We ran DFT-r2SCAN on MgCN2 [R-3m] (+3% uniaxial deformation along [0001], cell otherwise fixed) and found that its energy relative to the unstrained cell is 11.69 meV/atom and its uniaxial stress, positive in tension is 11.75 GPa.
When CaTaIr2Al [I-4m2] is calculated with HSE12s, the lowest optical phonon at the zone centre (negative if imaginary) is 128.0 cm⁻¹.
When KGaSSe [C2/m] is calculated with DFT (LDA), the volume is 24.5 Å³/atom.
When AuSnAs [P3m1] is calculated with rMS-RPBEl, the computed band gap is 0.00 eV.
When Ag6As2O6SeS [R3] is calculated with DFT-r2SCAN, the lowest optical phonon at the zone centre (negative if imaginary) is 28.81 cm⁻¹.
When Pd6AgAu3Sb2 [Cm] is calculated with DFT-r2SCAN (remark: doubtful: it relaxed to a cell whose proportions differ from the given one's by over 8%), the energy of formation is -0.24 eV/atom.
In experiments on unstrained VB2 (P6/mmm), the band gap is 0 eV (a metal, no gap). We ran rSCAN on hexagonal VB2 (uniaxially strained by +3% along [0001]) and found that its computed band gap is 0.00 eV.
When TaPt2 [Cmcm] (uniaxially strained by +0.75% along [100]) is calculated with DFT-PBEsol, the computed band gap is 0.00 eV.
When SrAuIn2Ge [I4mm] is calculated with PET-MAD-S 1.6 (machine-learned potential), the energy of formation is -0.57 eV/atom.
Experiment gives unstrained SrGa4O7 (C2/c) a volume of 14.11 Å³/atom (diffraction). We ran DFT-r2SCAN on SrGa4O7 [C2/c] (uniaxially strained by +1.5% along [010]) and found that its volume is 14.3 Å³/atom.
We ran PET-OMat-S (machine-learned potential) on Ga3AlN2Sb2 [Cmm2] and found that its volume is 19.2 Å³/atom.
When Pb4SiGe3 [P3m1] is calculated with DFT-PBEsol, the density of states within about 0.2 eV of the Fermi level is 0.193 states/eV per atom, the shear modulus (Hill average) is 19.09 GPa, the Young's modulus (Hill average) is 49.87 GPa, the elastic constant C11 is 70.64 GPa, the elastic constant C12 is 30.96 GPa and the elastic constant C13 is 25.67 GPa.
We ran HISS on CuBi2VO6 [C2/m] (remark: doubtful: a missing or small moment may come from starting with too little spin, or none) and found that its computed smallest direct gap is 1.607 eV.
As measured, unstrained Pd3Sn (L1_2, Pm-3m) has a = 3.976 Å. We ran DFT-r2SCAN on L12 Pd3Sn (under biaxial strain of +0.75% in the (111) plane) and found that its lattice constant a is 4.012 Å, its density is 11.26 g/cm³, its mean distance to the nearest neighbour is 2.824 Å, its shortest distance from Sn to its first shell of neighbours is 2.824 Å, its longest distance from Sn to its first shell of neighbours is 2.850 Å and its strain normal to the (111) plane is -0.658 %.
When ZnIn2SnN4 [I-4] is calculated with DFT (LDA) (remark: without LO-TO splitting), the top optical phonon is 617 cm-1.
We ran DFT-r2SCAN on YbHgSn [P6_3mc] (under biaxial strain of -1% in the (0001) plane) (remark: without LO-TO splitting) and found that its top optical phonon is 144 cm-1.
We ran r2SCAN+rVV10 on YIn3GaN5 [R3m] and found that its energy of formation is -0.49 eV/atom.
When MgZn3STe3 [Pmm2] is calculated with SCAN (remark: doubtful), the hole mass (harmonic mean over directions) is 0.395 m_e.
We ran DFT-r2SCAN on ZnMn2SnO6 [R3] (remark: without LO-TO splitting) and found that its top optical phonon is 612 cm-1.
When Mn2FeZn [F-43m] is calculated with PET-OMat-S (machine-learned potential), the lowest optical phonon at the zone centre (negative if imaginary) is 198.9 cm⁻¹.
We ran HSEsol on Rh3Sn [P6_3/mmc] (lattice fixed to that of Ni3Sn) (remark: doubtful) and found that its density of states within about 0.2 eV of the Fermi level is 0.439 states/eV per atom.
When Cu3Zr2TiN6 [C2/m] is calculated with DFT-PBEsol, the energy of formation is -0.57 eV/atom.
When Ga2AlP2Sb [Imm2] is calculated with DFT-PBEsol (remark: doubtful), the hole mass (harmonic mean over directions) is 0.182 m_e.
When Ti2VMoSi4 [Pmm2] is calculated with WC, the density of states within about 0.2 eV of the Fermi level is 0.575 states/eV per atom.